RbKMg2F6 (Fm-3m) / PET-OMAD-S (machine-learned potential) / bulk modulus 73 GPa
zinc-blende CdS (F-43m) / DFT-PBEsol / hole mass (harmonic mean over directions) 0.264 m_e / shear modulus (Hill average) 17.50 GPa / Young's modulus (Hill average) 47.95 GPa / elastic constant C11 74.33 GPa / elastic constant C12 55.07 GPa [expt.: CdS (P63mc): shear modulus = 15 GPa, Young's modulus = 45 GPa; CdS (wurtzite, zincblende): hole mass = 0.8 m_e (300 K)]
trigonal LaSi₂Ge₂ (#164) / MACE-MPA-0 (machine-learned potential) / energy of formation -0.23 eV per atom
tetragonal ordered Na₀.₅Li₀.₅Br (#123) / r2SCANh (remark: doubtful: it includes the strain energy of another functional's geometry) / energy of mixing from NaBr and LiBr in the Fm-3m structure 24.03 meV/atom
AlAs, under 2 GPa / GFN1-xTB (tight binding) / volume 21.1 Å³ per atom [expt.: AlAs (F-43m) at ambient pressure: volume = 22.67 Å³/atom (diffraction)]
tetragonal ordered Ga₀.₂₅Al₀.₇₅N (#115), +2% uniaxial strain parallel to [001] / PBEsol on HSE06 bands + SOC / electron mobility at 300 K (mean over directions) 550.1 cm²/(V s) / electron mobility at 300 K (along the stress) 648.2 cm²/(V s) / electron mobility at 300 K (across the stress, on average) 501.1 cm²/(V s) / hole mobility at 300 K (mean over directions) 36.83 cm²/(V s) / hole mobility at 300 K (along the stress) 22.38 cm²/(V s) / hole mobility at 300 K (across the stress, on average) 44.06 cm²/(V s) [expt.: Ga0.25Al0.75N (alloy, P63mc): electron mobility = 26 cm²/(V s) (film, 5.6e+18 carriers per cm³, n-type, Si-doped)]
rhombohedral HfVWC₂ (#160) / PET-OMat-S (machine-learned potential) / elastic constant C44 118.8 GPa / Poisson's ratio (Hill average) 0.264 / longitudinal speed of sound in a polycrystal 5.804 km/s / transverse speed of sound in a polycrystal 3.287 km/s / elastic Debye temperature 473.9 K
zinc-blende GaSb (F-43m), -1% biaxial strain in the (001) plane / DFT-PBE / lowest optical phonon at the zone centre (negative if imaginary) 215.6 cm⁻¹
GeSi3 (P3m1), -2% biaxial strain in the (0001) plane / PET-OMat-S (machine-learned potential) / energy relative to the unstrained cell 10.93 meV/atom / mean in-plane stress, positive in tension -4.286 GPa
rhombohedral AlBN₂ (#160), +0.8% (0001) biaxial strain / HSE06@PBE / calculated smallest direct gap 5.380 eV
B2 YZn (Pm-3m), +3% uniaxial strain along [001] / DFT-PBEsol / resistivity at 300 K 64.0 μΩ cm [expt.: unstrained YZn (β' (ordered beta-brass type), Pm-3m): resistivity = 30 μΩ cm (single crystal, 298 K, approximate value)]
NaInSe2 (R-3m), +3.6% biaxial strain in the (0001) plane, other dimensions held / DFT-PBEsol / calculated band gap 0.82 eV
B2 IrAl (#221) / PET-OMat-S (machine-learned potential) / energy of formation -0.95 eV per atom [expt.: formation enthalpy = -185.5 kJ/mol, or -0.9613 eV/atom (powder, direct synthesis calorimetry)]
Mg2Si (Fm-3m), +3% uniaxial strain along [001], other dimensions held / DFT-PBEsol / mean distance to the nearest neighbour 2.766 Å / shortest distance from Si to its first shell of neighbours 2.766 Å / longest distance from Si to its first shell of neighbours 2.766 Å
Rh / DFT-PBEsol / volume 13.5 Å³ per atom [expt.: volume = 13.75 Å³/atom (diffraction)]
bct In, under 2 GPa / WC / volume 25.2 Å³ per atom [expt.: In (I4/mmm) at ambient pressure: volume = 25.49 Å³/atom (diffraction)]
AlSb (F-43m), -3% uniaxial strain along [110] / DFT-PBEsol / shear modulus (Hill average) 29.12 GPa / Young's modulus (Hill average) 74.74 GPa / energy relative to the unstrained cell 6.843 meV/atom / uniaxial stress, positive in tension -2.476 GPa / Poisson's ratio (Hill average) 0.283 [expt.: unstrained AlSb (F-43m): shear modulus = 32.5 GPa (isotropic average), Young's modulus = 83 GPa (polycrystal, 298 K), Poisson's ratio = 0.268 (isotropic average of measured elastic constants)]
WMoRhAl5 (P4/mmm) / DFT-PBEsol / density of states within about 0.2 eV of the Fermi level 0.718 states/eV per atom / shear modulus (Hill average) 67.98 GPa / Young's modulus (Hill average) 179.6 GPa / elastic constant C11 226.7 GPa / elastic constant C12 159.4 GPa / elastic constant C13 121.9 GPa
AlB2-type YB₂ / WC / volume 11.9 Å³ per atom [expt.: volume = 11.98 Å³/atom (diffraction)]
trigonal BeCdSSe (#156) / PET-OMat-S (machine-learned potential) / bulk modulus 57 GPa
cubic ScN, +2.25% (001) biaxial strain / PW91 / volume 11.9 Å³ per atom [expt.: unstrained ScN (Fm-3m): volume = 11.39 Å³/atom (diffraction)]
Al4SbP3 (P-43m) / DFT-PBEsol / highest zone-centre vibration of the computed cell 403.7 cm⁻¹ / energy of mixing from AlP and AlSb in the F-43m structure 59.32 meV/atom
B2 PdCu (#221), -1.5% (110) biaxial strain / DFT-PBEsol / mean Fermi velocity 3.774 10⁵ m/s / Drude plasma energy (mean over directions) 6.106 eV / resistivity times mean free path, ρλ (mean over directions) 8.375 10⁻¹⁶ Ω m² / energy relative to the unstrained cell 6.205 meV/atom / mean in-plane stress, positive in tension -5.328 GPa
TiP-type ZrAs, +1.2% (0001) biaxial strain / MACE-MPA-0 (machine-learned potential) / volume 20.8 Å³ per atom [expt.: unstrained ZrAs (P63/mmc): volume = 20.16 Å³/atom (diffraction)]
tetragonal Hf₂Ge (#140), +0.75% (001) biaxial strain / PBE+SOC / density of states within about 0.2 eV of the Fermi level 0.404 states/eV per atom
rhombohedral NaNCO (#160), -1% (0001) biaxial strain / DFT-r2SCAN / mean electron mass 0.63 electron masses
trigonal ScAlGaN₃ (#156) / DFT-PBE / hole mass (harmonic mean over directions) 0.693 m_e
tetragonal GaBP₂ (#115), +3% (001) biaxial strain / DFT-PBEsol / lattice constant a 3.577 Å / lattice constant c 5.034 Å / density 3.674 g/cm³ / mean distance to the nearest neighbour 2.135 Å / shortest distance from B to its first shell of neighbours 2.078 Å / longest distance from B to its first shell of neighbours 2.078 Å
hcp Zn (#194), +1.5% (112̄0) biaxial strain / DFT-PBEsol (remark: doubtful) / lattice constant c 4.970 Å / longest distance from Zn to its first shell of neighbours 2.916 Å [expt.: unstrained Zn (hcp, P63/mmc): a = 2.66, c = 4.96 Å]
cubic ordered Hf₀.₂₅Zr₀.₇₅NiSn (#215) / DFT (LDA) / highest zone-centre vibration of the computed cell 241.9 cm⁻¹ / energy of mixing from HfNiSn and ZrNiSn in the F-43m structure -0.043 meV/atom
Al2Cu (P-3m1) / DFT-PBEsol / volume 14.3 Å³ per atom [expt.: Al2Cu (I4/mcm): volume = 14.96 Å³/atom (diffraction)]
B2 RuAl (Pm-3m), -1.6% uniaxial strain along [110] / DFT-r2SCAN / density of states within about 0.2 eV of the Fermi level 0.737 states/eV per atom / mean Fermi velocity 5.897 10⁵ m/s / Drude plasma energy (mean over directions) 8.098 eV / resistivity times mean free path, ρλ (mean over directions) 5.516 10⁻¹⁶ Ω m² / energy relative to the unstrained cell 3.459 meV/atom / uniaxial stress, positive in tension -5.248 GPa